First-principles data

Al3PAs2 (space group P3m1), (11-20) surface, 4.0 Å film / PBE0@PBE / electron affinity: 3.10 eV
C5Si7 (space group P3m1), H incorporated on the C sublattice (site 5 of 5), 20% H doping / AM05 / density of states within about 0.4 eV of the Fermi level: 0.126 states/eV per atom
alpha-Si3N4 (space group P31c), neutral Si self-interstitial, supercell of 28 atoms / HSE06@PBE / computed widest gap near the Fermi level: 2.171 eV / computed gap between filled and empty levels: 1.732 eV; vs lab value: undoped Si3N4 (P31c): optical gap 5.6 eV (powder, diffuse reflectance edge)
Sn4Ge3C (space group P-43m) / DFT-PBE / volume: 26.0 Å³ per atom
CoNiGeSi (space group Pmc21) / DFT-PBE / density of states within about 0.2 eV of the Fermi level: 0.355 states/eV per atom
cadmium zinc chloride Cd2ZnCl6 (space group C2/m), 2D sheet, 2L / PBE+D3(BJ) / ionization energy: 7.90 eV
intermetallic LiCu2Sn (space group P63/mmc), (10-10) facet, film 3.6 angstroms in thickness / DFT-PBE / computed band gap: 0.00 eV
cesium lithium gallium fluoride Cs2LiGaF6 (space group P-3m1) / DFT-PBEsol / lattice constant a: 6.196 Å / lattice constant c: 5.073 Å; vs lab value: a = 6.249, c = 5.086 Å